Computed values

As measured, unstrained GaAs (F-43m) has a highest zone-centre phonon of 269 cm⁻¹ (far-infrared ellipsometry).
Q: What does LDA give for zinc-blende GaAs (space group F-43m) (-0.8% uniaxial strain along [110]) (remark: without LO-TO splitting)?
A: The top optical phonon is 274 cm⁻¹.

Measurements on MnPt (P4/mmm) find a volume of 14.66 Å³/atom (diffraction).
Task: estimate the SevenNet-l3i5 (machine-learned potential) result for MnPt (space group Pm-3m) (remark: not the ground state).
Answer: volume 15.3 Å³ per atom

Task: estimate the GGA-PBEsol result for Zr3CrN4 (space group Pm-3m).
Answer: density 7.030 g/cm³, mean distance to the nearest neighbour 2.242 Å, lattice constant a 4.484 Å and mean distance from the Cr site to its 6 nearest neighbours 2.242 Å

Task: estimate the SCAN result for Sc<sub>2</sub>InAlO<sub>6</sub> (space group R3, no. 146) (R3 ordering, 46% unlike pairs).
Answer: calculated band gap 3.88 eV

Task: estimate the GGA-PBE result for In<sub>3</sub>GaN<sub>4</sub> (space group Pm, no. 6).
Answer: volume 14.9 Å³ per atom

In the lab, HfO2 (phase not stated) shows a smallest direct gap of 5.9 eV.
Q: What does GW (G₀W₀@PBE) give for HfO2 (space group P42/nmc)?
A: The calculated smallest direct gap is 6.368 eV.

Task: estimate the GGA-PBE result for LaBi<sub>2</sub>AlO<sub>6</sub> (space group R3, no. 146).
Answer: density 7.635 g/cm³, mean distance to the nearest neighbour 2.090 Å, lattice constant a 5.886 Å, lattice constant c 14.78 Å and mean distance from the Al site to its 6 nearest neighbours 1.990 Å

Q: What does GGA-PBE give for Zr<sub>3</sub>CN<sub>2</sub> (space group C2/m, no. 12) (C2/m ordering, 50% unlike pairs)?
A: The volume is 12.5 Å³ per atom.

Task: estimate the rev-vdW-DF2 result for MgCdSe<sub>2</sub> (space group P4mm, no. 99).
Answer: volume 29.0 Å³ per atom

Task: estimate the GGA-PBE result for Fe<sub>2</sub>PtNi (space group P4/mmm, no. 123).
Answer: net moment 1.61 μB per atom

Task: estimate the r2SCAN+rVV10 result for CuPb<sub>3</sub>O<sub>4</sub> (space group Fmm2, no. 42).
Answer: net moment 0.00 μB per atom

Q: What does HSE give for ScBN<sub>2</sub> (space group R3m, no. 160) (in the InBN<sub>2</sub> lattice)?
A: The calculated band gap is 3.48 eV.

When unstrained Si3N4 (P31c) is measured, the volume is 10.49 Å³/atom (diffraction).
Q: What does GGA-PBEsol give for alpha-Si<sub>3</sub>N<sub>4</sub> (+1% [1-100] uniaxial strain)?
A: The volume is 10.6 Å³ per atom.

Experiment gives GaSb (zincblende, F-43m) a band gap of 0.81 eV (4 K).
Task: estimate the PW91 result for GaSb (space group Immm).
Answer: calculated band gap 0.00 eV

Q: What does GGA-PBEsol give for LiBiO<sub>3</sub> (space group R-3c, no. 167) (at 7.5 gigapascals) (remark: doubtful)?
A: The hole mass (harmonic mean over directions) is 2.367 m_e.

Q: What does LDA give for YSc<sub>5</sub>N<sub>6</sub> (space group P-3m1, no. 164)?
A: The volume is 11.4 Å³ per atom.